crystal	symmetry	theory	remark	result	measured
Li3(CN2)(N3)	Cmcm	DFT (r2SCAN)	-	formation energy -0.5 eV/atom	-
Hg4F9	R-3m	DFT (r2SCAN)	-	net magnetic moment 0.0 μB/atom	-
NaNd2RuO6	P2_1/c	DFT (r2SCAN)	4f moments left out	largest atomic moment 1.59 μB; magnetisation 0.00 T; lead of parallel spins over the best other order -10 meV per magnetic atom	ordered moment 2.3 μB (double perovskite, for Nd, neutron powder diffraction)
AsTeCl	Amm2	hybrid DFT (HSE06)	-	theoretical band gap 1.4 eV	-
BaBe2(BO3)2	Fddd	an optimally tuned hybrid (PBE-based)	-	tuned share of exact exchange at short range 35.4 %; spread of the Wannier function that it's tuned on 1.10 Å²	-
CsAg2FeF6	F-43m	r²SCAN+U	-	density 5.33 g/cm³; energy above competing phases 77 meV/atom	-
YCo5	P6/mmm	DFT (r2SCAN)	-	largest atomic moment 1.87 μB; magnetisation 1.12 T; size of the spin polarisation at Fermi level 68 %	ordered moment 1.74 μB (CaCu5 type, for Co, neutron diffraction), saturation magnetisation 1.06 T (CaCu5 type, 298 K)
Eu2PO3N	P2_1/m	r²SCAN+rVV10	-	net magnetic moment 2.0 μB/atom	-